Calculated properties

We ran PET-OMat-S (machine-learned potential) on Ag3AsS3 (No. 161) (remark: doubtful: it relaxed to a cell whose proportions differ from the given one's by over 8%) and found that its mean atomic volume is 22.8 Å³/atom. Experimentally, Ag3AsS3 (R3c) has a volume of 20.85 Å³/atom (63 K, diffraction).
We ran SevenNet-l3i5 (machine-learned potential) on VSe (No. 194) and found that its mean atomic volume is 17.8 Å³/atom. Experiment gives it a volume of 16.59 Å³/atom (diffraction).
We ran PET-OMAD-S (machine-learned potential) on Ca2SnGe (No. 38) and found that its mean atomic volume is 26.7 Å³/atom.
When SrAuSi3 (No. 107) is calculated with PBEsol, the mean atomic volume is 19.0 Å³/atom.
When Hg5S3Se2 (No. 160) is calculated with Stillinger-Weber (force field), the mean atomic volume is 26.3 Å³/atom.
We ran MACE-MPA-0 (machine-learned potential) on Li2SO (No. 186) and found that its mean atomic volume is 12.6 Å³/atom.
We ran MACE-MPA-0 (machine-learned potential) on marcasite FeTe2 (No. 58) and found that its mean atomic volume is 20.6 Å³/atom. In the lab, it shows a volume of 21.44 Å³/atom (diffraction).
We ran LDA on Mg2Cd3O5 (No. 8) and found that its mean atomic volume is 14.0 Å³/atom.
We ran PBEsol on Pb10ZnCdTe12 (No. 12) and found that its mean atomic volume is 32.0 Å³/atom.
When HfIn2N3 (Immm) is calculated with PBEsol, the mean atomic volume is 13.0 Å³/atom.
When GeSiO4 (Cmmm) is calculated with PBE, the mean atomic volume is 8.9 Å³/atom.
When HfZrS4 (No. 12) is calculated with CHGNet 0.3.0+D3(BJ) (machine-learned potential), the mean atomic volume is 22.3 Å³/atom.
When Al2SbAs (No. 115) is calculated with PBE+D3(BJ), the mean atomic volume is 26.2 Å³/atom.
We ran PET-MAD-S 1.6 (machine-learned potential) on Au4Zn3Cd (R-3m) and found that its mean atomic volume is 16.9 Å³/atom.
When Zr6CN5 (No. 12) is calculated with LDA, the mean atomic volume is 11.8 Å³/atom.
When WReS2TeSe (No. 6) is calculated with PBE+D3(BJ), the mean atomic volume is 19.4 Å³/atom.